Computed values

Calculations on PtCrNa4F12 [R-3m] with DFT-PBE yield a mean atomic volume of 14.1 Å3/atom.

With DFT-PBE, we obtain for NiCo2Si6 [I4/mmm] (-1.2% equibiaxial strain in (001)) an out-of-plane strain ε_⊥ for the (001) orientation of 1.534 %.

Calculations on AgCaO2 [Cmme] with DFT-PBEsol yield a longest Ag bond length in the first coordination shell of 2.261 angstrom.

Calculations on HgBr [I4/mmm] (+2.25% shear deformation between [110] and [001]) with DFT (LDA) yield an electron band mass of 0.34 m_e.

Calculations on a nanosheet of ordered In0.375Ga0.625Se (biaxially strained in plane by -1%) with HSE06@PBE yield a calculated E_gap of 2.89 eV.

With HSE06@PBE, we obtain for ordered AlP0.5As0.5 [R3m] (+1.2% equibiaxial strain in (0001)) a calculated E_gap of 2.12 eV.

With DFT-PBEsol, we obtain for HfSnO2S [P4/mmm] a hole eff. mass (directional harmonic avg.) of 0.118 m_e.

Calculations on ZnTe [P6422] with r2SCAN+D3(BJ) yield a calculated E_gap of 1.09 eV. When ZnTe (phase not stated) is measured, the band gap is 2.26 eV (300 K, direct; zincblende and wurtzite not distinguished).

With PBE0@PBE, we obtain for In2CdMg2SiO8 [Cm] a calculated direct gap E_g,dir of 3.742 eV.

With GFN1-xTB (tight binding), we obtain for CuCl2 [P4/mmm] a mean atomic volume of 23.5 Å3/atom. In experiments on CuCl2 (C2/m), the volume is 21.92 Å³/atom (diffraction).

Calculations on chalcopyrite InCuSe2 [I-42d] with DFT-PBEsol yield a mean atomic volume of 24.1 Å3/atom. In the lab, it shows a volume of 24.24 Å³/atom (diffraction).

Calculations on Ca2Ta2O7 [Fd-3m] with DFT-PBEsol yield a calculated E_gap of 2.35 eV.

With MACE-MPA-0 (machine-learned potential), we obtain for Pd2Pt [I4/mmm] (remark: without LO-TO splitting) a highest Γ-point phonon frequency of 189 cm⁻¹.

Calculations on Au7Ni [Fm-3m] with EAM (force field) yield a longitudinal acoustic velocity (polycrystalline average) of 3.419 km s⁻¹, a transverse wave speed c_T in a polycrystalline solid of 1.351 km s⁻¹ and a Debye temperature from elastic wave velocities of 179.7 K.

With SevenNet-0 (machine-learned potential), we obtain for Be3HgS3Se [P3m1] a mean atomic volume of 17.3 Å3/atom.

Calculations on CdI2-type HfS2 (+2.4% equibiaxial strain in (0001)) with PBE+D3(BJ) yield a unit cell dimension a of 3.685 angstrom, a c lattice constant of 5.699 angstrom, a volumetric mass density of 6.012 g/cm^3, an average nearest-neighbor distance of 2.554 angstrom, a distance from hafnium to the closest atom in its first coordination shell of 2.554 angstrom and a longest Hf bond length in the first coordination shell of 2.554 angstrom. Measurements on unstrained HfS2 (1T, P-3m1) find a = 3.63, c = 5.854 Å. Measurements on unstrained HfS2 (hexagonal, P-3m1) find a density of 6 g/cm³.

With DFT (LDA), we obtain for In2NP [P3m1] (at 1.5 GPa) a density of states within about 0.4 eV of the Fermi energy of 0.092 states/eV per atom.

With DFT-PBEsol, we obtain for Al2BP3 [C222] a configurational energy (I-4m2 ordering taken as zero) of -41.27 meV per atom.

Calculations on TiGe [F-43m] (same cell size and shape as SnGe) with DFT-PBE (remark: without LO-TO splitting) yield a highest Γ-point phonon frequency of 184 cm⁻¹.

With DFT (LDA), we obtain for SnSb7 [R-3] a density of states within about 0.2 eV of the Fermi energy of 0.435 states/eV per atom.

Calculations on a nanosheet of MoSTe with DFT-HSE06 (remark: doubtful) yield an ionization energy of 4.79 eV.

Calculations on ZrTiO4 [P-4m2] (at 8 GPa) with DFT-PBEsol yield a mean atomic volume of 10.0 Å3/atom.

Calculations on VBaCsF7 [Cmcm] with PBE+U yield a mean atomic volume of 19.5 Å3/atom.

With BLYP, we obtain for VZrHfO6 [P3m1] a density of states within about 0.2 eV of the Fermi energy of 0.304 states/eV per atom, a degree of spin polarisation around E_F of 100 % and a maximum spin magnetic moment on a single atom of 1.069 Bohr magnetons.